DFT results

CuSb (P63/mmc) | r²SCAN+rVV10, at 300 K with vibrations | volume at 300 K with vibrations by r2SCAN 19.30 Å³ per atom
O5SrV2 (Pmmn, #59) | r²SCAN, at 300 K with vibrations | volume at 300 K with vibrations by r2SCAN 13.46 Å³ per atom
NaSn4Se5 (I4/m) | r²SCAN+rVV10, at 300 K with vibrations | volume at 300 K with vibrations by r2SCAN 26.44 Å³ per atom
CuMoTi2 (P4/mmm, #123) | r²SCAN, at 300 K with vibrations | volume at 300 K with vibrations by r2SCAN 15.21 Å³ per atom
MnNi4 (I4/m, #87) | r²SCAN, at 300 K with vibrations | volume at 300 K with vibrations by r2SCAN 11.25 Å³ per atom
hexagonal FeInO3 (P6_3/mmc, #194) | r²SCAN, at 300 K with vibrations | volume at 300 K with vibrations by r2SCAN 11.85 Å³ per atom; vs experimental value: volume = 11.67 Å³/atom (296 K, diffraction)
cubic Laves phase Al2La | r²SCAN+rVV10, at 300 K with vibrations | volume at 300 K with vibrations by r2SCAN 22.49 Å³ per atom
CaAl4O7 (C2/c) | r²SCAN, at 300 K with vibrations | volume at 300 K with vibrations by r2SCAN 12.51 Å³ per atom; vs experimental value: volume = 12.42 Å³/atom (295 K, diffraction)